DFT results

Compound; Space group; System; Functional; net spin moment [μB/atom]; experiment
BeCu3O4; Cm; -; DFT (LDA); 0.0; -
Fe2AsO5; C2/c; -; DFT (r2SCAN); 0.0; -
Fe₃Se₄ (triiron tetraselenide); C2/m, No. 12; -; DFT (PBEsol); 0.4; saturation moment per atom 0.1286 μB (powder, experimental value quoted from Lambert-Andron 1969)
W₂Mn₃Si; P6₃/mmc, No. 194; collinear AFM, moments changing sign from one (0001) plane to the next; DFT (r2SCAN); 0.0; -
MnRuAs; P-62m, No. 189; -3% (0001) biaxial strain; DFT (LDA); 1.2; unstrained MnRuAs (Fe2P type, P-62m): saturation moment per atom 1.3 μB
MnCoNi₆; P4/mmm, No. 123; -0.5% strain applied along the [001] axis; DFT (PBE); 1.1; -
Co₅Zn₃Ge₂; Cmcm, No. 63; -; DFT (PBE); 0.4; -
Cs2VF6; Cmcm; -; DFT (r2SCAN); 0.1; -